SmCrO4 (I41/amd): calculated and measured properties

Lattice constant a
- calculated, DFT-PBEsol: 7.274 Å
- experiment: 7.244 Å (diffraction)
- experiment: 7.251 Å (diffraction)

Volume
- calculated, MACE-MPA-0 (machine-learned potential): 14.39 Å³/atom
- calculated, r2SCAN+U: 13.88 Å³/atom
- calculated, DFT-PBEsol: 13.88 Å³/atom
- calculated, DFT-PBE: 14.2 Å³/atom
- calculated, DFT (r2SCAN): 13.85 Å³/atom
- experiment: 13.92 Å³/atom (diffraction)

Lattice constant c
- calculated, DFT-PBEsol: 6.297 Å
- experiment: 6.347 Å (diffraction)
- experiment: 6.356 Å (diffraction)